Calculated properties

[r2SCAN+rVV10] KH3PO4F (No. 173): density = 2.45 g/cm³, energy above competing phases = 47 meV/atom, cohesive energy = 4.29 eV/atom
[GGA-PBE] Li3SbSe3 (P63): bulk modulus = 15 GPa
[r²SCAN] W4ScB5 (No. 63): bulk modulus = 307 GPa
[GGA-PBE] GaTi2 (No. 194): bulk modulus = 120 GPa
[r²SCAN] Li2CuAuO4 (P42/mnm): density = 6.59 g/cm³, energy above competing phases = 26 meV/atom, cohesive energy = 3.86 eV/atom
[r²SCAN] ScAgSn (Pnma), no spin: bulk modulus = 84 GPa
[GGA-PBE] KAuSe (Cmcm): volume = 32.5 Å³/atom [lab value: volume = 29.27 Å³/atom (diffraction)]
[GGA-PBE] GaCu2Mg (No. 225): density = 6.41 g/cm³, energy above competing phases = 43 meV/atom, cohesive energy = 2.93 eV/atom, states at Fermi level = 0.21 per eV per atom
[r²SCAN] ReVNb2 (No. 225): density = 11.00 g/cm³, cohesive energy = 6.49 eV/atom, states at Fermi level = 0.77 per eV per atom
[r2SCAN+U] Fe2MnSb2O10 (No. 5): computed least direct gap = 1.87 eV
[GGA-PBE] Mn2Rb3Ge2O8 (No. 1): computed least direct gap = 0.17 eV
[r²SCAN] AuLi2F5 (No. 12): magnetic moment = 0.00 μB/atom
[r2SCAN+U] K3Cr4F12 (R-3m): volume = 14.4 Å³/atom
[r2SCAN+U] Nb2ZrMnO8 (No. 3): lesser of the donor's d share of the valence edge and the acceptor's d share of the conduction edge = 52 %
[r2SCANh] scheelite-type lead tungstate: volume = 15.0 Å³/atom [lab value: volume = 14.81 Å³/atom (290 K, diffraction)]
[r²SCAN] Fe3CuO6 (No. 148): volume = 9.8 Å³/atom
[r2SCAN+D4] Hg2P2Se6 (No. 15): volume = 25.8 Å³/atom [lab value: volume = 25.06 Å³/atom (diffraction)]
[r²SCAN] Pt4SrRb (No. 65): volume = 22.7 Å³/atom
[r²SCAN] Ni5LaP3 (No. 63): density = 7.25 g/cm³, cohesive energy = 5.01 eV/atom, states at Fermi level = 0.64 per eV per atom
[r²SCAN] ZnLi2SiS4 (No. 82) (remark: without LO-TO splitting): highest zone-center phonon = 510 cm-1
[r2SCAN+rVV10] Au3KTe2 (No. 164): formation energy = -0.32 eV/atom
[r²SCAN] LiCo2FeS4 (C2): volume = 18.7 Å³/atom
[r²SCAN] NaCuV2O6 (R-3): density = 4.48 g/cm³, energy above competing phases = 27 meV/atom, cohesive energy = 5.32 eV/atom
[r2SCAN+rVV10] Cu2ZnGeTe4 (I-42m): formation energy = -0.20 eV/atom
[r²SCAN] half-Heusler CdLiAs (No. 216), non-spin-polarized: volume = 20.6 Å³/atom
[GGA-PBE] Pt3Ti (No. 194): volume = 15.4 Å³/atom [lab value: Pt3Ti (P-3m1): volume = 14.61 Å³/atom (diffraction)]
[r2SCAN+rVV10] Cs2CeCl6 (cesium hexachlorocerate(IV)) (No. 164): formation energy = -2.43 eV/atom [lab value: Cs2CeCl6 (phase not stated): formation enthalpy = -1974.1 kJ/mol, or -2.2733 eV/atom (298 K)]
[r2SCAN+rVV10] ReNa2Cl6 (No. 162): largest atomic moment = 1.84 μB, magnetisation = 0.00 T, lead of parallel spins over the best other order = -8.7 meV per magnetic atom
[HSEsol] Ag4BaTe3 (No. 123): formation energy = -0.61 eV/atom
[r2SCAN+U] VSiO3 (No. 161): computed least direct gap = 2.10 eV
[r2SCAN+U] Mn2SrBaO6 (No. 225): volume = 11.5 Å³/atom
[r2SCAN+D4] Te2BrCl (No. 12): density = 4.76 g/cm³, energy above competing phases = 24 meV/atom